First-principles data

crystal	symmetry	case	theory	remark	result	expt.
Ag3BiSe4	I-42m	-	r2SCAN	-	density of states within about 0.2 eV of the Fermi level 0.499 states/eV per atom	-
AgAl	Pnma	-	r2SCAN-L	-	volume 17.3 Å³ per atom	AgAl (R-3m): volume = 17.18 Å³/atom (diffraction)
D022-TiGa<sub>3</sub>	-	-	PET-OMAD-S (machine-learned potential)	-	elastic constant C44 66.95 GPa; Poisson's ratio (Hill average) 0.233; longitudinal speed of sound in a polycrystal 5.279 km/s; transverse speed of sound in a polycrystal 3.114 km/s; elastic Debye temperature 414.5 K	-
AuAgCl6	P312	+2.25% shear strain between [0001] and [1-100]	PBE0	-	calculated band gap 1.48 eV	-
rock-salt SrO	Fm-3m	+1.5% uniaxial strain along [001]	mBEEF	-	energy relative to the unstrained cell 1.293 meV/atom; uniaxial stress, positive in tension 1.966 GPa	-
Cd<sub>3</sub>Hg<sub>2</sub>SSe<sub>4</sub>	R3m, rhombohedral	-	HISS	-	electron effective mass 0.09 electron masses	-
Hf<sub>2</sub>Ta<sub>3</sub>VC<sub>6</sub>	P3m1, trigonal	-	PBEsol+DMFT	-	largest lasting moment of a d shell in the paramagnet 0.200 μB; largest instantaneous moment of a d shell 1.765 μB; mass enhancement of the quasiparticles 1.086	-
Ag<sub>5</sub>In	P4/mmm, tetragonal	-	r2SCAN+SOC	-	density of states within about 0.2 eV of the Fermi level 0.280 states/eV per atom	-
In<sub>5</sub>AlAs<sub>3</sub>Bi<sub>3</sub>	P3m1, trigonal	under uniaxial strain of -3% in the [11-20] direction	r2SCAN	doubtful: differences from other cells or methods may come from unequal k-meshes, smearings or other settings	lowest optical phonon at the zone centre (negative if imaginary) 18.10 cm⁻¹	-
Cr<sub>3</sub>WSb<sub>8</sub>	P422, tetragonal	(110) in-plane biaxial strain of -1.2%	optPBE-vdW	-	volume 21.1 Å³ per atom	-
MgCd<sub>3</sub>Zn<sub>2</sub>Se<sub>6</sub>	P3m1, trigonal	(11-20) in-plane biaxial strain of +1.6%	PBEsol	-	calculated band gap 0.63 eV	-
BaGe<sub>3</sub>Si	I4mm, tetragonal	-	r2SCAN	doubtful: two programs disagree under PBEsol	density 5.336 g/cm³; mean distance to the nearest neighbour 2.767 Å	-
TaVWSi<sub>6</sub>	Fmm2, orthorhombic	-	r2SCAN	-	density of states within about 0.2 eV of the Fermi level 0.284 states/eV per atom	-
WV<sub>2</sub>N	C2/m, monoclinic	-	HSE06	-	density of states within about 0.2 eV of the Fermi level 0.503 states/eV per atom; mean Fermi velocity 5.143 10⁵ m/s	-
CsAcSeTe	R3m, rhombohedral	under uniaxial strain of -0.8% in the [0001] direction	HSE06	-	calculated band gap 2.71 eV	-
Ag<sub>2</sub>CdVTe<sub>4</sub>	I-42m, tetragonal	under uniaxial strain of -1.5% in the [001] direction	SevenNet-0 (machine-learned potential)	-	volume 32.6 Å³ per atom	-